Relaxed structures from a DFT study of Nb on Al's site in LaAlO3 (R-3c)

They can include metastable forms and reference structures, such as a clean host or a free molecule. Learned potentials proposed many of the starting structures, and made any amorphous part.

A periodic cell (15 Al, 16 La, 1 Nb and 48 O atoms, charge +2), relaxed in DD-RSH-CAM with forces of up to 0.10 eV/Å left:
80
Lattice="-5.3688 3.0997 8.7405 -5.3688 -3.0997 -8.7405 0 -6.1993 8.7405" pbc="T T T"
La -5.367 -3.095 -5.35
Al -2.685 -1.55 -4.369
O -5.216 -4.639 -3.281
O -6.778 -2.45 -3.274
O -4.099 -2.193 -3.264
Al -5.369 -3.1 -2.186
La -5.354 -6.077 -1.129
O -6.655 -3.983 -1.108
O -3.972 -3.774 -1.098
La -7.956 -1.62 -1.127
O -5.489 -1.562 -1.087
La -2.796 -1.593 -1.126
Al -2.685 -4.65 0.001
Al -5.37 0 0.001
Nb -0.001 0.001 0.001
O -5.141 -7.714 1.103
O -6.771 -5.58 1.067
O -4.09 -5.258 1.123
O -7.88 -3.111 1.103
La -5.371 -3.103 1.127
O -2.51 -3.062 1.055
O -9.482 -0.977 1.114
O -4.126 -0.906 1.114
O -6.813 -0.635 1.077
O -1.47 -0.582 1.13
Al -5.363 -6.169 2.207
Al -8.03 -1.571 2.207
Al -2.715 -1.559 2.208
O -6.636 -7.141 3.242
O -3.952 -6.823 3.301
O -5.555 -4.652 3.292
La -8.038 -4.634 3.291
La -2.7 -4.643 3.291
O -9.306 -2.48 3.29
O -3.948 -2.493 3.271
O -6.619 -2.176 3.283
O -1.249 -2.177 3.256
O -8.235 0.001 3.264
La -5.363 -0.015 3.291
O -2.866 -0.019 3.314
Al -5.37 -3.1 4.371
Al -0.001 -3.1 4.371
Al -2.685 1.55 4.371
O -7.873 -6.181 5.429
O -6.787 0.623 5.441
La -5.376 -6.184 5.452
O -2.504 -6.2 5.478
O -9.49 -4.022 5.486
O -4.121 -4.023 5.459
O -6.791 -3.706 5.471
O -1.433 -3.72 5.452
La -8.038 -1.556 5.451
La -2.701 -1.566 5.452
O -5.185 -1.548 5.45
O -4.103 0.942 5.5
Al -8.025 -4.641 6.534
Al -2.709 -4.629 6.535
Al -5.376 -0.031 6.536
O -9.269 -5.618 7.612
O -6.614 -5.294 7.628
O -1.257 -5.223 7.628
La -5.368 -3.097 7.616
O -2.86 -3.089 7.64
O -6.65 -0.942 7.619
O -5.598 1.515 7.64
O -3.926 -5.565 7.665
O -8.23 -3.137 7.687
O -3.968 -0.62 7.676
Al -2.685 -1.55 8.741
O -5.25 -4.637 9.83
O -6.767 -2.427 9.84
La -7.944 -4.606 9.868
La -2.782 -4.581 9.868
O -4.084 -2.217 9.851
La -5.387 -0.125 9.872
Al -5.37 -3.1 10.928
O -6.641 -4.007 12.006
O -3.961 -3.75 12.016
O -5.523 -1.561 12.023
La -5.372 -3.104 14.091

A periodic cell (15 Al, 16 La, 1 Nb and 48 O atoms, charge +1, net moment 1 μB), relaxed in DD-RSH-CAM:
80
Lattice="-5.3688 3.0997 8.7405 -5.3688 -3.0997 -8.7405 0 -6.1993 8.7405" pbc="T T T"
La -5.373 -3.092 -5.423
O -5.211 -4.634 -3.299
O -6.773 -2.447 -3.287
O -4.094 -2.188 -3.27
Al -5.365 -3.099 -2.203
La -5.351 -6.091 -1.107
O -6.651 -3.992 -1.123
O -3.968 -3.77 -1.106
La -7.963 -1.614 -1.11
O -5.495 -1.563 -1.093
La -2.778 -1.586 -1.106
Nb -5.368 -9.298 -0.001
Al -8.051 -4.649 -0.001
O -2.498 -3.06 1.038
O -5.095 -7.639 1.09
O -6.772 -5.58 1.054
O -4.081 -5.213 1.142
O -7.845 -3.127 1.11
La -5.368 -3.1 1.121
O -9.443 -1.038 1.095
O -4.157 -0.92 1.126
O -6.812 -0.624 1.068
O -1.545 -0.572 1.13
Al -5.356 -6.164 2.197
Al -8.029 -1.574 2.196
Al -2.717 -1.555 2.199
O -6.638 -7.151 3.226
O -1.24 -2.177 3.244
O -3.947 -6.8 3.317
O -5.577 -4.652 3.294
La -8.049 -4.645 3.289
La -2.68 -4.647 3.292
O -9.292 -2.495 3.294
O -3.938 -2.514 3.265
O -6.609 -2.157 3.283
O -8.249 0.005 3.251
La -5.365 0.003 3.288
O -2.887 -0.028 3.333
Al -8.051 -7.748 4.37
Al -10.736 -3.099 4.37
Al -5.367 -3.099 4.37
O -7.848 -6.169 5.407
O -1.443 -3.702 5.445
La -8.054 -1.551 5.448
O -5.157 -1.546 5.445
O -6.787 0.602 5.422
La -5.369 -6.2 5.451
O -2.486 -6.204 5.488
O -9.494 -4.021 5.495
O -4.126 -4.041 5.456
O -6.797 -3.684 5.474
La -2.685 -1.553 5.451
O -4.096 0.954 5.513
Al -8.017 -4.643 6.541
Al -2.705 -4.624 6.542
Al -5.378 -0.034 6.541
O -9.19 -5.627 7.609
O -6.578 -5.278 7.613
O -1.292 -5.16 7.644
La -5.366 -3.098 7.618
O -2.89 -3.071 7.63
O -6.653 -0.985 7.597
O -5.638 1.441 7.649
O -3.922 -5.574 7.671
O -8.237 -3.138 7.701
O -3.963 -0.618 7.686
Al -5.367 -6.199 8.74
Al -8.051 -1.549 8.74
La -7.956 -4.611 9.845
O -5.238 -4.634 9.832
La -2.769 -4.585 9.848
O -6.766 -2.428 9.845
La -5.385 -0.108 9.846
O -4.083 -2.206 9.863
Al -5.369 -3.099 10.942
O -6.641 -4.01 12.009
O -3.961 -3.751 12.026
O -5.523 -1.564 12.037
Al -8.051 -4.649 13.11
La -5.363 -3.105 14.161

A periodic cell (15 Al, 16 La, 1 Nb and 48 O atoms, net moment 2 μB), relaxed in DD-RSH-CAM:
80
Lattice="-5.3688 3.0997 8.7405 -5.3688 -3.0997 -8.7405 0 -6.1993 8.7405" pbc="T T T"
La -5.384 -3.087 -5.465
Al -2.685 -1.55 -4.369
O -5.207 -4.638 -3.284
O -6.768 -2.451 -3.292
O -4.086 -2.188 -3.262
Al -5.358 -3.094 -2.197
La -5.366 -6.112 -1.092
O -6.649 -3.989 -1.118
O -3.961 -3.748 -1.092
La -7.991 -1.613 -1.097
O -5.515 -1.553 -1.099
La -2.722 -1.564 -1.089
Al -2.685 -4.65 0.001
Al -5.37 0 0.001
Nb -0.001 0 0.001
O -6.783 -5.587 1.045
O -2.477 -3.063 1.045
O -5.074 -7.6 1.149
O -7.819 -3.155 1.135
La -5.366 -3.096 1.112
O -9.434 -1.134 1.103
O -4.161 -0.932 1.125
O -6.816 -0.628 1.066
O -4.083 -5.189 1.154
O -1.552 -0.561 1.185
Al -5.36 -6.154 2.208
Al -8.036 -1.583 2.2
Al -2.715 -1.554 2.207
O -6.653 -7.145 3.232
O -8.278 0.02 3.231
La -8.065 -4.656 3.29
La -2.668 -4.651 3.292
O -5.604 -4.639 3.285
O -9.278 -2.507 3.321
O -3.933 -2.522 3.265
O -1.235 -2.17 3.254
O -6.607 -2.133 3.295
La -5.373 0.015 3.283
O -2.907 -0.03 3.345
O -3.953 -6.761 3.363
Al -5.37 -3.1 4.371
Al -0.001 -3.1 4.371
Al -2.685 1.55 4.371
O -7.832 -6.17 5.398
O -4.132 -4.067 5.447
O -1.461 -3.693 5.421
O -6.786 0.561 5.379
La -5.366 -6.216 5.459
O -2.461 -6.22 5.511
O -9.504 -4.03 5.488
O -6.806 -3.678 5.477
La -8.071 -1.551 5.451
O -5.135 -1.561 5.458
La -2.675 -1.543 5.453
O -4.087 0.945 5.51
Al -8.025 -4.646 6.535
Al -2.703 -4.617 6.543
Al -5.379 -0.046 6.535
O -9.187 -5.64 7.557
O -6.578 -5.268 7.617
O -1.305 -5.065 7.64
La -5.374 -3.103 7.63
O -2.92 -3.045 7.608
O -6.657 -1.011 7.588
O -5.665 1.4 7.594
O -3.923 -5.571 7.677
O -8.263 -3.137 7.698
O -3.956 -0.613 7.697
Al -2.685 -1.55 8.741
La -8.018 -4.635 9.831
O -5.224 -4.647 9.841
La -2.747 -4.588 9.838
O -6.778 -2.452 9.835
La -5.373 -0.089 9.834
O -4.09 -2.212 9.861
Al -5.381 -3.106 10.939
O -6.653 -4.012 12.004
O -3.972 -3.749 12.034
O -5.532 -1.562 12.026
La -5.355 -3.112 14.207

A periodic cell (15 Al, 16 La, 1 Nb and 48 O atoms, charge -1, net moment 3 μB), relaxed in DD-RSH-CAM:
80
Lattice="-5.3688 3.0997 8.7405 -5.3688 -3.0997 -8.7405 0 -6.1993 8.7405" pbc="T T T"
La -5.376 -3.087 -5.51
Al -2.685 -1.55 -4.369
O -5.215 -4.648 -3.271
O -6.768 -2.451 -3.288
O -4.083 -2.2 -3.255
Al -5.367 -3.099 -2.19
La -5.368 -6.162 -1.083
O -6.65 -4 -1.112
O -3.963 -3.744 -1.083
La -8.029 -1.568 -1.073
O -5.523 -1.553 -1.098
La -2.714 -1.553 -1.072
Al -2.685 -4.65 0.001
Al -5.37 0 0.001
Nb -0.001 0 0.001
O -6.776 -5.615 1.03
O -2.479 -3.069 1.047
La -5.369 -3.107 1.1
O -4.195 -0.95 1.141
O -6.818 -0.619 1.062
O -5.028 -7.61 1.216
O -4.076 -5.188 1.165
O -7.801 -3.173 1.157
O -9.414 -1.157 1.163
O -1.633 -0.55 1.211
Al -5.356 -6.155 2.219
Al -8.022 -1.586 2.215
Al -2.729 -1.558 2.217
O -6.654 -7.157 3.23
O -1.221 -2.162 3.249
O -8.273 0.032 3.232
La -8.077 -4.671 3.283
La -2.651 -4.654 3.287
O -5.622 -4.636 3.276
O -3.925 -2.54 3.271
O -6.59 -2.112 3.298
La -5.373 0.037 3.277
O -3.954 -6.738 3.394
O -9.253 -2.514 3.357
O -2.929 -0.043 3.375
Al -5.37 -3.1 4.371
Al -0.001 -3.1 4.371
Al -2.685 1.55 4.371
O -6.785 0.538 5.348
O -7.809 -6.157 5.368
O -4.15 -4.087 5.445
O -1.486 -3.687 5.384
La -5.364 -6.235 5.465
O -2.465 -6.232 5.51
O -9.518 -4.037 5.493
O -6.815 -3.659 5.472
O -5.117 -1.564 5.466
La -8.09 -1.545 5.455
La -2.661 -1.531 5.461
O -4.084 0.956 5.513
Al -8.011 -4.642 6.526
Al -2.717 -4.614 6.527
Al -5.383 -0.045 6.523
O -9.107 -5.65 7.531
O -5.712 1.41 7.526
O -6.544 -5.25 7.602
O -1.325 -5.043 7.579
La -5.371 -3.093 7.643
O -2.939 -3.027 7.586
O -6.663 -1.012 7.577
O -3.921 -5.58 7.681
O -8.261 -3.131 7.695
O -3.964 -0.585 7.713
Al -2.685 -1.55 8.741
La -8.027 -4.646 9.814
O -5.217 -4.647 9.841
La -2.711 -4.631 9.815
O -6.777 -2.456 9.826
La -5.373 -0.038 9.824
O -4.089 -2.2 9.855
Al -5.372 -3.1 10.932
O -6.657 -4 11.997
O -3.97 -3.749 12.03
O -5.524 -1.551 12.013
La -5.362 -3.114 14.252

A periodic cell (15 Al, 16 La, 1 Nb and 48 O atoms, charge -2), relaxed in DD-RSH-CAM with forces of up to 0.16 eV/Å left:
80
Lattice="-5.3688 3.0997 8.7405 -5.3688 -3.0997 -8.7405 0 -6.1993 8.7405" pbc="T T T"
La -5.388 -3.117 -5.736
O -5.198 -4.603 -3.39
O -6.705 -2.366 -3.321
O -3.995 -2.181 -3.162
Al -5.352 -3.123 -2.243
O -6.714 -4.031 -1.234
O -4.029 -3.866 -1.095
La -7.968 -1.611 -1.104
La -2.759 -1.5 -1.065
La -5.393 -6.214 -1.046
O -5.499 -1.632 -1.037
O -2.505 -3 0.939
O -5.123 -7.487 1.007
O -6.717 -5.459 1.036
O -7.804 -3.095 1.037
O -9.113 -0.892 0.976
La -5.347 -3.098 1.072
O -4.124 -0.848 1.084
O -4.014 -5.159 1.248
O -6.635 -0.629 1.212
O -1.673 -0.494 1.176
Al -5.362 -6.141 2.2
Al -7.978 -1.578 2.187
Al -2.754 -1.552 2.183
O -6.728 -7.151 3.122
O -4.02 -2.541 3.143
O -9.372 -2.496 3.157
O -4.026 -6.884 3.332
La -8.09 -4.674 3.282
La -2.646 -4.671 3.286
O -6.684 -2.255 3.324
O -1.338 -2.267 3.254
O -8.213 -0.047 3.324
La -5.381 0.046 3.294
O -5.607 -4.703 3.364
O -2.93 -0.08 3.407
Al -5.369 -3.1 4.361
O -7.81 -6.12 5.316
La -5.357 -6.247 5.425
O -2.519 -6.153 5.398
O -4.053 -3.946 5.398
La -8.093 -1.528 5.433
O -5.13 -1.497 5.357
La -2.644 -1.526 5.439
O -6.71 0.686 5.391
O -9.399 -3.934 5.465
O -6.717 -3.659 5.579
O -1.364 -3.703 5.561
O -4.011 0.953 5.599
Al -7.985 -4.648 6.539
Al -2.757 -4.621 6.534
Al -5.374 -0.06 6.521
O -9.079 -5.698 7.541
O -4.1 -5.571 7.51
O -6.723 -1.041 7.472
O -6.616 -5.355 7.64
La -5.39 -3.102 7.648
O -1.611 -5.304 7.738
O -2.933 -3.106 7.685
O -4.018 -0.741 7.685
O -5.615 1.286 7.715
O -8.234 -3.199 7.782
Al -5.368 -6.2 8.731
Al -2.683 -1.55 8.731
Al -8.053 -1.55 8.731
Nb -5.369 3.095 8.738
La -7.98 -4.699 9.788
O -5.237 -4.567 9.757
La -2.768 -4.586 9.822
O -6.707 -2.333 9.816
La -5.344 0.017 9.764
O -4.02 -2.171 9.956
Al -5.384 -3.077 10.964
O -6.74 -4.018 11.886
O -4.034 -3.835 12.045
O -5.538 -1.598 12.112
Al -8.053 -4.65 13.101
Al -2.684 -4.65 13.101
Al -5.368 0 13.1
La -5.347 -3.087 14.447

A periodic cell (15 Al, 16 La, 1 Nb and 48 O atoms, charge -4), relaxed in DD-RSH-CAM with forces of up to 0.11 eV/Å left:
80
Lattice="-5.3688 3.0997 8.7405 -5.3688 -3.0997 -8.7405 0 -6.1993 8.7405" pbc="T T T"
Nb -5.373 -3.095 -8.73
La -5.425 -3.095 -5.43
O -5.249 -4.586 -3.355
O -6.689 -2.303 -3.244
O -4.016 -2.209 -3.209
Al -5.312 -3.093 -2.158
La -5.4 -6.277 -1.124
O -6.666 -3.992 -1.146
O -3.992 -3.905 -1.115
La -8.079 -1.621 -1.123
O -5.435 -1.626 -0.985
La -2.421 -1.357 -1.01
Al -5.367 -0.006 -0.002
O -5.567 -7.47 1.044
O -7.953 -3.077 0.999
La -5.372 -3.084 1.044
O -2.533 -2.99 0.966
O -4.054 -0.757 1.148
O -6.772 -5.307 1.2
O -4.063 -5.214 1.208
O -9.389 -1.022 1.237
O -6.719 -0.684 1.16
O -1.413 -0.569 1.45
Al -5.415 -6.136 2.229
Al -8.018 -1.624 2.226
Al -2.711 -1.559 2.237
O -6.75 -7.083 3.246
O -4.053 -7.021 3.235
La -2.654 -4.677 3.242
O -4.003 -2.529 3.174
O -6.665 -2.374 3.228
La -5.391 0.047 3.245
La -8.08 -4.68 3.262
O -9.327 -2.532 3.273
O -1.324 -2.349 3.275
O -8.117 -0.106 3.397
O -5.467 -4.752 3.457
O -2.838 -0.108 3.46
Al -5.37 -3.105 4.37
Al -8.059 1.543 4.36
Al -2.687 1.543 4.37
O -7.91 -6.105 5.278
O -2.644 -6.106 5.315
O -5.266 -1.457 5.282
La -5.355 -6.262 5.484
O -9.421 -3.877 5.46
O -4.077 -3.833 5.518
O -1.421 -3.677 5.451
La -8.086 -1.541 5.486
La -2.661 -1.53 5.474
O -6.7 0.803 5.484
O -3.996 0.88 5.5
O -6.738 -3.685 5.56
Al -8.027 -4.659 6.502
Al -2.715 -4.595 6.499
Al -5.335 -0.07 6.505
O -9.307 -5.663 7.306
O -1.313 -5.233 7.423
O -6.679 -0.996 7.523
O -6.666 -5.458 7.577
O -3.997 -5.539 7.577
O -3.972 -0.886 7.552
La -5.374 -3.13 7.693
O -2.765 -3.145 7.742
O -5.237 1.293 7.667
O -8.204 -3.221 7.762
Al -8.055 -1.559 8.736
Al -2.683 -1.557 8.739
La -8.363 -4.873 9.744
O -5.291 -4.587 9.719
O -6.744 -2.299 9.849
La -2.661 -4.595 9.867
O -4.072 -2.223 9.879
La -5.334 0.055 9.854
Al -5.43 -3.122 10.891
O -6.725 -4.001 11.943
O -4.056 -3.911 11.984
O -5.484 -1.633 12.091
Al -5.371 -0.009 13.106
La -5.319 -3.121 14.16

A periodic cell (15 Al, 16 La, 1 Nb and 48 O atoms, charge -4), relaxed in DD-RSH-CAM with forces of up to 0.12 eV/Å left:
80
Lattice="-5.3688 3.0997 8.7405 -5.3688 -3.0997 -8.7405 0 -6.1993 8.7405" pbc="T T T"
La -5.428 -3.122 -5.453
O -5.278 -4.605 -3.34
O -4.046 -2.226 -3.255
O -6.715 -2.305 -3.221
Al -5.325 -3.089 -2.173
La -5.395 -6.225 -1.142
O -6.654 -3.968 -1.118
O -3.976 -3.889 -1.141
La -8.074 -1.611 -1.092
O -5.388 -1.611 -1.011
La -2.502 -1.425 -1.038
Nb -5.394 -9.271 0.044
Al -8.04 -4.658 0.013
Al -5.356 -0.004 0.001
O -5.605 -7.381 0.959
O -7.978 -3.086 1.004
La -5.365 -3.08 1.048
O -2.56 -2.999 0.965
O -6.705 -0.719 1.12
O -4.067 -5.21 1.176
O -9.348 -1.039 1.181
O -4.072 -0.774 1.172
O -6.781 -5.257 1.254
O -1.451 -0.589 1.444
Al -5.41 -6.123 2.214
Al -8.013 -1.622 2.21
Al -2.715 -1.567 2.244
O -4.047 -7.031 3.19
La -2.656 -4.685 3.224
O -3.977 -2.519 3.223
O -6.647 -2.374 3.203
O -1.298 -2.366 3.242
La -5.41 0.046 3.243
O -6.727 -7.087 3.256
La -8.072 -4.673 3.267
O -9.312 -2.508 3.298
O -8.089 -0.098 3.369
O -5.411 -4.748 3.46
O -2.845 -0.108 3.48
Al -2.703 -7.752 4.34
Al -5.366 -3.101 4.379
Al -2.691 1.544 4.382
O -7.931 -6.105 5.284
O -2.728 -6.101 5.285
O -5.296 -1.447 5.294
O -1.449 -3.696 5.408
La -5.348 -6.255 5.478
O -9.457 -3.895 5.497
O -6.768 -3.696 5.51
La -8.084 -1.536 5.486
La -2.664 -1.537 5.476
O -6.743 0.804 5.502
O -4.027 0.904 5.527
O -4.102 -3.807 5.585
Al -8.018 -4.658 6.51
Al -2.705 -4.611 6.498
Al -5.355 -0.059 6.521
O -1.269 -5.324 7.305
O -9.236 -5.661 7.392
O -6.604 -5.44 7.542
O -6.673 -0.986 7.548
O -3.943 -5.534 7.628
O -3.963 -0.879 7.556
O -8.157 -3.193 7.739
La -5.397 -3.138 7.704
O -5.35 1.298 7.697
O -2.677 -3.157 7.764
Al -8.051 -1.56 8.737
La -8.407 -4.881 9.741
O -5.288 -4.603 9.746
La -2.658 -4.608 9.867
O -6.736 -2.281 9.874
O -4.075 -2.243 9.858
La -5.33 0.013 9.859
Al -5.417 -3.129 10.904
O -6.691 -3.973 11.997
O -4.034 -3.915 11.979
O -5.429 -1.632 12.092
Al -5.373 -0.016 13.104
La -5.322 -3.118 14.177

A periodic cell (15 Al, 16 La, 1 Nb and 48 O atoms, charge -2, net moment 2 μB), relaxed in DD-RSH-CAM:
80
Lattice="-5.3688 3.0997 8.7405 -5.3688 -3.0997 -8.7405 0 -6.1993 8.7405" pbc="T T T"
La -5.374 -3.107 -5.454
Al -2.685 -1.55 -4.369
O -5.21 -4.573 -3.373
O -6.693 -2.343 -3.306
O -4.014 -2.172 -3.15
Al -5.366 -3.1 -2.184
O -6.714 -4.028 -1.215
La -5.387 -6.206 -1.086
O -4.036 -3.854 -1.068
La -8.049 -1.553 -1.074
La -2.697 -1.533 -1.097
O -5.527 -1.624 -1.002
Al -2.685 -4.65 0.001
Al -5.37 0 0.001
Nb -0.001 0 0.001
O -5.077 -7.468 1.014
O -7.835 -3.082 1.035
O -2.471 -2.995 0.953
O -6.71 -5.452 1.055
La -5.361 -3.09 1.075
O -9.225 -0.919 1.111
O -4.025 -0.793 1.061
O -6.648 -0.636 1.238
O -3.999 -5.144 1.274
O -1.459 -0.552 1.421
Al -5.358 -6.15 2.205
Al -8.003 -1.583 2.22
Al -2.72 -1.556 2.224
O -6.723 -7.186 3.116
O -4.049 -2.522 3.126
O -9.396 -2.5 3.179
O -4.035 -6.926 3.338
La -8.068 -4.656 3.262
La -2.665 -4.647 3.284
O -6.714 -2.299 3.339
O -1.366 -2.323 3.324
La -5.377 0.013 3.288
O -5.582 -4.725 3.396
O -8.214 -0.065 3.38
O -2.935 -0.1 3.467
Al -5.37 -3.1 4.371
Al -0.001 -3.1 4.371
Al -2.686 1.55 4.371
O -7.803 -6.1 5.275
O -5.157 -1.475 5.347
O -2.525 -6.135 5.362
O -9.374 -3.877 5.418
O -4.026 -3.901 5.404
O -6.704 0.725 5.404
La -5.361 -6.213 5.455
La -8.074 -1.553 5.458
La -2.67 -1.544 5.48
O -6.69 -3.677 5.617
O -1.342 -3.7 5.563
O -4.016 0.986 5.627
Al -8.019 -4.643 6.519
Al -2.737 -4.616 6.522
Al -5.381 -0.05 6.537
O -9.28 -5.647 7.321
O -4.091 -5.564 7.504
O -6.74 -1.056 7.469
O -1.514 -5.282 7.631
O -6.714 -5.406 7.681
La -5.378 -3.11 7.669
O -2.904 -3.117 7.707
O -4.028 -0.748 7.687
O -5.662 1.268 7.728
O -8.268 -3.205 7.789
Al -2.685 -1.55 8.742
O -5.213 -4.576 9.744
La -8.043 -4.667 9.839
La -2.691 -4.646 9.816
O -6.704 -2.346 9.811
La -5.352 0.006 9.829
O -4.025 -2.172 9.957
Al -5.373 -3.1 10.927
O -6.725 -4.028 11.893
O -4.046 -3.857 12.049
O -5.529 -1.627 12.116
La -5.365 -3.094 14.196

A periodic cell (16 Al, 16 La and 48 O atoms), relaxed in HSE06:
80
Lattice="-5.3688 3.0997 8.7405 -5.3688 -3.0997 -8.7405 0 -6.1993 8.7405" pbc="T T T"
La -5.37 -3.104 -5.464
Al -5.368 -6.198 -4.371
O -5.352 -4.548 -3.419
O -4.115 -2.163 -3.276
O -6.799 -2.285 -3.145
Al -5.369 -3.099 -2.187
O -3.937 -3.911 -1.229
La -5.369 -6.193 -1.097
O -6.624 -4.034 -1.099
La -8.046 -1.555 -1.099
La -2.676 -1.548 -1.095
O -5.386 -1.648 -0.954
Al -2.685 -4.648 -0.001
Al -0.001 0.001 0
O -5.343 -7.635 0.933
O -8.047 -2.994 0.945
O -2.655 -2.988 0.94
O -4.113 -5.247 1.109
La -5.368 -3.098 1.091
O -6.817 -0.602 1.08
O -1.451 -0.586 1.091
O -6.802 -5.38 1.232
O -9.503 -0.736 1.248
O -4.135 -0.75 1.242
Al -5.369 -6.198 2.183
Al -8.053 -1.549 2.182
Al -2.684 -1.549 2.185
O -3.937 -7.018 3.134
O -6.604 -2.361 3.12
O -1.233 -2.349 3.126
O -6.623 -7.152 3.259
La -2.678 -4.655 3.272
La -8.042 -4.646 3.273
O -9.288 -2.496 3.285
O -3.92 -2.512 3.278
La -5.369 0.004 3.272
O -5.395 -4.762 3.435
O -8.06 -0.105 3.421
O -2.713 -0.108 3.428
Al -2.685 -7.748 4.367
Al -5.37 -3.099 4.37
O -8.024 -6.087 5.31
O -2.678 -6.095 5.317
O -5.344 -1.435 5.304
La -5.368 -6.201 5.465
O -6.819 -3.687 5.462
O -1.448 -3.701 5.451
La -2.696 -1.55 5.465
La -8.06 -1.543 5.466
O -4.115 0.956 5.479
O -9.503 -3.849 5.612
O -4.134 -3.837 5.618
O -6.803 0.822 5.603
Al -8.054 -4.649 6.556
Al -2.683 -4.649 6.554
Al -5.37 0.002 6.554
O -1.235 -5.462 7.491
O -6.601 -5.448 7.496
O -3.939 -0.816 7.505
O -9.29 -5.613 7.648
La -5.369 -3.099 7.647
O -6.625 -0.95 7.63
O -3.919 -5.596 7.657
O -8.082 -3.208 7.799
O -2.691 -3.205 7.792
O -5.395 1.439 7.805
Al -5.368 -6.198 8.74
Al -2.685 -1.549 8.738
O -5.35 -4.548 9.691
La -8.061 -4.65 9.833
La -2.692 -4.642 9.837
O -4.114 -2.162 9.836
La -5.369 -0.002 9.835
O -6.799 -2.285 9.967
Al -5.368 -3.098 10.924
O -3.937 -3.911 11.882
O -6.622 -4.034 12.013
O -5.385 -1.648 12.156
Al -2.685 -4.648 13.11
La -5.368 -3.094 14.2
